ScFeTeO₆ [P4₂nm, no. 102] by r2SCAN+U → electron eff. mass (ab plane) 17 m₀, effective electron mass in the c direction 1.6 m₀
C₁₂H₁₀Cl₂N₂Zn [P1̄, no. 2] by r2SCAN+rVV10 → electron band mass 5.10 m₀
C4H14MoN2S4 [P-1] by r2SCAN+rVV10 → occupation n_2p per C atom 3.0, occupied C 2p band centre relative to the VBM -5.43 eV, occupation n_3p per S atom 4.6, occupied S 3p band centre relative to the VBM -1.45 eV
Au₃Pt₃Mg₂ [Pmmm, no. 47] by r²SCAN → DOS(E_F) 0.26 per eV per atom
SnF₂ [P4₂/mnm, no. 136] by r2SCAN shifted to the HSE06 gap → n_∞ 1.88, ε_∞ 3.54, n at 589 nm 1.96, birefringence Δn at long wavelengths 0.010, birefringence (λ = 589 nm) 0.030, Abbe number V_d 15
Na₈I₃Br₄ [C2/m, no. 12] by r2SCAN+rVV10 → net magnetization 0.06 μ_B/atom
ScSeAt [Pmmn, no. 59] by r2SCAN+rVV10 shifted to the HSE06 gap → theoretical onset energy in excess of the band gap E_g 0.33 eV, direct absorption edge (α = 10 μm⁻¹) 2.74 eV, direct absorption coefficient at 589 nm 0.0075 per μm, maximum theoretical PV efficiency for a 0.5-micrometer-thick absorber (direct absorption only) 14.4 %
Ga₃Ni₄Sr₂Si [P4̄m2, no. 115] by r²SCAN → occupation n_3p per Si atom 3.1, centroid of the occupied Si 3p PDOS (E_F = 0) -3.02 eV
Al₈MoSc₃ [R3m, no. 160] by r²SCAN → DOS(E_F) 0.44 per eV per atom
PdSr₂Si₂ [C2/m, no. 12] by r²SCAN → C44 34.3 GPa, C55 27.7 GPa, C66 26.0 GPa, C15 4.9 GPa, C25 7.9 GPa, C35 9.7 GPa
AgNO₃ [R3c, no. 161] by r²SCAN → cell volume per atom 12.6 A^3/atom [experiment: AgNO3 (Pbca): volume = 12.97 Å³/atom (diffraction)]
Pa₂Pb₂Se₇ [Imm2, no. 44] by r2SCAN+rVV10 → occupation n_6s per Pb atom 1.9, occupied Pb 6s band centre relative to the VBM -7.50 eV, occupation n_6p per Pb atom 1.6, occupation n_6d per Pa atom 2.7, occupation n_5f per Pa atom 1.6, occupied Pa 5f band centre relative to the VBM -1.77 eV
CrMnAgS₄ [Imma, no. 74] by r²SCAN → average Bader volume of Ag 20.7 Å^3, average Bader volume of Mn 9.6 Å^3, average Bader volume of Cr 9.8 Å^3, average Bader volume of S 22.6 Å^3
Bi₃Pd₄Sr₂Sb [P4̄m2, no. 115] by r2SCAN+rVV10 → interband contribution to ε_2 at 0.5 eV 103, interband contribution to ε_2 at 0.75 eV 48, interband contribution to ε_2 at 1 eV 29, interband contribution to ε_2 at 1.25 eV 22, interband contribution to ε_2 at 1.5 eV 14, interband contribution to ε_2 at 2 eV 7.4
AgPd₅La₆ [Immm, no. 71] by r²SCAN → interband contribution to ε_2 at 0.5 eV 31, interband contribution to ε_2 at 0.75 eV 13, interband contribution to ε_2 at 1 eV 8.7, interband contribution to ε_2 at 1.25 eV 6.9, interband contribution to ε_2 at 1.5 eV 7.1, interband contribution to ε_2 at 2 eV 18
Fe₅Zr₄Hf [P4/mmm, no. 123] by r²SCAN → modulus of elasticity in shear 61.3 GPa, Young's modulus of elasticity 159 GPa, Poisson's ratio ν 0.29, density 8.55 g/cm3, bulk modulus −V(∂P/∂V) 129 GPa, elastic anisotropy index Aᵁ 0.81
PbFe3O(PO4)3 [P21/m] by r2SCAN+U → cell volume per atom 12.5 A^3/atom
SnPtNb₁₄ [Cmmm, no. 65] by r²SCAN → R(450 nm) 53 %, R(550 nm) 60 %, R(633 nm) 64 %, R(650 nm) 64 %
BiSnAg₂ [P4/mmm, no. 123] by r²SCAN → optical dielectric constant (real part, 633 nm) -18, imaginary part of the dielectric constant at a wavelength of 633 nm 20
TiBaKF₆ [C2/c, no. 15] by HSE06 → theoretical E_g 3.31 eV
MoAlIn₂O₆ [R3, no. 146] by r2SCAN+U → occupation n_4d per Mo atom 4.1, occupied Mo 4d band centre relative to the VBM -2.54 eV, occupation n_2p per O atom 5.0, occupied O 2p band centre relative to the VBM -3.62 eV
Ba7Ca2Mn3V2O20 [R-3m] by r2SCAN+U → Pugh's ratio B/G 2.00, v_l 5.47 km/s, S-wave velocity V_S 3.00 km/s, average speed of sound 3.34 km/s, Debye temperature 404 K, glass limit of κ_lat 1.1 W m⁻¹ K⁻¹
Pt₆NiBa₂P [R3̄m, no. 166] by r²SCAN → Ba-site V_zz -6.87 ×10²¹ V/m², electric field gradient asymmetry η at the barium nucleus 0.00, Ba NQCC (absolute value) 39.2 MHz, highest-frequency Ba NQR line 19.6 MHz, Ni-site V_zz -0.32 ×10²¹ V/m², electric field gradient asymmetry η at the nickel nucleus 0.00
ScPTe [Pmmn, no. 59] by r2SCAN+rVV10 → ω_p 5.14 eV, Fermi-surface rms average of v_F 8.19 ×10⁵ m/s, resistivity–mean free path product (ρλ) 17.8 ×10⁻¹⁶ Ω m², smallest principal plasma frequency 0.73 eV, largest principal value of ω_p 6.51 eV, ρλ along the most favorable axis 9.60 ×10⁻¹⁶ Ω m²